{"formula": "ordered HfS1.75Se0.25", "sg": "R3m", "xc": "PBE", "mean atomic volume [Å3/atom]": 24}
{"formula": "face-centered cubic Zr", "xc": "PBE", "mean atomic volume [Å3/atom]": 23, "experiment": "Zr (Im-3m): volume 23.72 Å³/atom (diffraction)"}
{"formula": "RbAgBr2", "sg": "P-3m1", "xc": "PBE+D3(BJ)", "mean atomic volume [Å3/atom]": 31}
{"formula": "IrPtGeSi", "sg": "Pm", "xc": "PBE", "mean atomic volume [Å3/atom]": 16}
{"formula": "GaAl", "sg": "P-3m1", "xc": "PBE", "mean atomic volume [Å3/atom]": 18}
{"formula": "NbV2Si6", "sg": "C222", "xc": "PBEsol", "mean atomic volume [Å3/atom]": 13}
{"formula": "Fe3Co5Pt8", "sg": "Amm2", "xc": "PET-OMat-S (machine-learned potential)", "mean atomic volume [Å3/atom]": 13}
{"formula": "ordered TiSe0.5S0.5", "sg": "Pmm2", "xc": "SevenNet-l3i5 (machine-learned potential)", "mean atomic volume [Å3/atom]": 16}
{"formula": "TaP", "sg": "I41md", "xc": "PET-MAD-S 1.6+D3(BJ) (machine-learned potential)", "mean atomic volume [Å3/atom]": 15}
{"formula": "cubic perovskite BaMoO3", "sg": "Pm-3m", "case": "+1% biaxial strain in the (110) plane", "xc": "vdW-DF-C09", "mean atomic volume [Å3/atom]": 13}
{"formula": "wurtzite GaP", "sg": "P63mc", "xc": "LDA", "mean atomic volume [Å3/atom]": 20, "experiment": "GaP (F-43m): volume 20.24 Å³/atom (diffraction)"}
{"formula": "HfFe6Ga6", "sg": "Immm", "case": "-1.5% biaxial strain in the (001) plane", "xc": "LDA", "mean atomic volume [Å3/atom]": 12}
{"formula": "CdSiN2", "sg": "R3m", "xc": "PBEsol", "mean atomic volume [Å3/atom]": 12}
{"formula": "B2 W0.5Mo0.5", "xc": "MS2", "mean atomic volume [Å3/atom]": 16}
{"formula": "CaAl2ZrO6", "sg": "P4/mmm", "xc": "PBE", "mean atomic volume [Å3/atom]": 10}
{"formula": "WTeCrMoS12", "sg": "P4", "xc": "PET-OMAD-S (machine-learned potential)", "mean atomic volume [Å3/atom]": 26}
{"formula": "ordered In0.4Al0.6As", "sg": "R3m", "case": "under biaxial strain of -3% in the (0001) plane", "xc": "PBEsol", "mean atomic volume [Å3/atom]": 24}
{"formula": "ordered Mg0.25Zn0.75O", "sg": "Cm", "case": "atomic ordering with Cm symmetry", "xc": "LDA", "mean atomic volume [Å3/atom]": 11}
{"formula": "VTaSi2", "sg": "Cmmm", "xc": "PET-MAD-S 1.6 (machine-learned potential)", "mean atomic volume [Å3/atom]": 14}
{"formula": "wurtzite ZnSe", "sg": "P63mc", "case": "+1% biaxial strain in the (0001) plane", "xc": "optB88-vdW", "mean atomic volume [Å3/atom]": 24, "experiment": "unstrained ZnSe (P63mc): volume 22.39 Å³/atom (diffraction)"}
{"formula": "ScGaAlN3", "sg": "Imm2", "xc": "RPBE", "mean atomic volume [Å3/atom]": 10}
{"formula": "Co6TiSiGe5", "sg": "P6mm", "xc": "PBEsol", "mean atomic volume [Å3/atom]": 12}
{"formula": "In3Ga2AlP6", "sg": "P3m1", "case": "under biaxial strain of +1.2% in the (0001) plane", "xc": "PBEsol", "mean atomic volume [Å3/atom]": 23}
{"formula": "Sr2NbZrO6", "sg": "P4/mmm", "xc": "PBE", "mean atomic volume [Å3/atom]": 14}